Simulation summary

PBEsol gives lithium chromium titanate (LiCrTiO4) in Imma a calculated lowest direct bandgap of 1.029 eV. HSE06@PBE gives ordered Si2.25Ge0.75N4 in P1 (-1.5% (100) biaxial strain) a calculated lowest direct bandgap of 5.646 eV. PBE0@PBE predicts that ordered Sn0.5Ge0.5O2 in Cmmm has a calculated lowest direct bandgap of 3.156 eV. RPBE gives CdSiCS in P3m1 a calculated lowest direct bandgap of 0.637 eV. r²SCAN+rVV10 gives YGaN2 in R-3m a calculated lowest direct bandgap of 2.470 eV. PBE0 gives aluminum tantalate (AlTaO4) in P-4m2 a calculated lowest direct bandgap of 5.315 eV. r²SCAN gives normal spinel magnesium orthostannate a calculated lowest direct bandgap of 2.713 eV. GLLB-SC gives a nanosheet of cadmium bromide (CdBr2) a calculated lowest direct bandgap of 5.415 eV. r²SCAN+D3(BJ) predicts that ordered AlSe0.75S0.25 in Cm (with the lattice vectors of Ga4Se3S) has a calculated lowest direct bandgap of 1.689 eV. HSE06 predicts that CuSbOSe in R3m has a calculated lowest direct bandgap of 1.886 eV. rSCAN gives KInBr2 in P-3m1 a calculated lowest direct bandgap of 3.058 eV. PBE+U gives ordered Ba0.5Ca0.5TiO3 in P4mm (uniaxial [110] strain of +2%) a calculated lowest direct bandgap of 2.674 eV. LDA predicts that ordered Sn0.75Si0.25Se2 in P-3m1 (-1.5% (0001) biaxial strain) (remark: doubtful: the gap is so narrow that the bands may be crossed or inverted) has a calculated lowest direct bandgap of 0.541 eV. PBE predicts that ordered Mg0.5Zn0.5O in P3m1 has a calculated lowest direct bandgap of 1.834 eV. When Mg0.5Zn0.5O (alloy, P63mc) is measured, the band gap is 4.5 eV (film). HSE06@PBE predicts that 8H-silicon carbide (P63mc configuration 1 prior to optimization) has a calculated lowest direct bandgap of 3.890 eV. Experiment gives SiC (cubic, F-43m) a smallest direct gap of 6.0 eV (300 K). PBE gives GaAlO3 in R-3 ((0001) plane strained biaxially by +1.6%, remaining dimensions unchanged) a calculated lowest direct bandgap of 3.492 eV. Experimentally, GaAlO3 (alloy, R-3c) has a band gap of 6.45 eV (film, XPS energy-loss onset). rev-vdW-DF2 predicts that ScGe2SbTe5 in P3m1 has a calculated lowest direct bandgap of 0.423 eV. PBEsol0 predicts that FeSi-type ruthenium monosilicide has a calculated lowest direct bandgap of 1.477 eV. In experiments on it, the band gap is 0.31 eV (activated resistivity). HSE06@PBE gives a nanosheet of molybdenum trioxide (MoO3) (biaxially strained in plane by +0.5%) a calculated lowest direct bandgap of 4.238 eV. WC predicts that zinc blende cadmium telluride ((001) plane strained biaxially by +2.4%, remaining dimensions unchanged) has a calculated lowest direct bandgap of 0.460 eV. In experiments on unstrained CdTe (cubic, F-43m), the band gap is 1.44 eV (direct). GW (G0W0@PBE) predicts that Sn3GeSe4 in Pm has a calculated lowest direct bandgap of 1.237 eV. LDA gives GaBPSb in P3m1 ((10-10) plane strained biaxially by +1.6%, remaining dimensions unchanged) a calculated lowest direct bandgap of 0.763 eV. HSE06 predicts that β-germanium nitride in P63/m (-1.2% (0001) biaxial strain) has a calculated lowest direct bandgap of 3.749 eV. LDA gives SnSi2O6 in C222 (on the lattice of GeSi2O6) a calculated lowest direct bandgap of 3.275 eV. PBE predicts that KLaTi2O6 in P4/mmm (with the lattice vectors of KLaHf2O6) has a calculated lowest direct bandgap of 1.808 eV. PBEsol gives ZrSiN2O in Cc (with the lattice vectors of GeSiN2O) a calculated lowest direct bandgap of 3.179 eV. HSE06@PBE gives CdSnF6 in R-3 a calculated lowest direct bandgap of 5.932 eV. HSE06@PBE predicts that rutile germanium dioxide in P42/mnm (uniaxial [001] strain of +2%) has a calculated lowest direct bandgap of 3.242 eV. In experiments on unstrained GeO2 (rutile, P42/mnm), the band gap is 4.6 eV (single crystal, spectroscopic ellipsometry). PW91 predicts that LuGaO3 in I4/mcm (with the lattice vectors of LuAlO3) has a calculated lowest direct bandgap of 3.857 eV. PBEsol gives ordered In0.25Ga0.25Al0.5N in P3m1 (uniaxial [1-100] strain of +1%) a calculated lowest direct bandgap of 1.199 eV. revTPSS predicts that Sn3Ge3N8 in R3 has a calculated lowest direct bandgap of 0.735 eV. PBE0@PBE gives chalcopyrite ZnSnP2 in I-42d (-3% uniaxial strain along [001]) a calculated lowest direct bandgap of 2.265 eV. In the lab, unstrained ZnSnP2 (I-42d) shows a band gap of 1.66 eV (298 K, direct).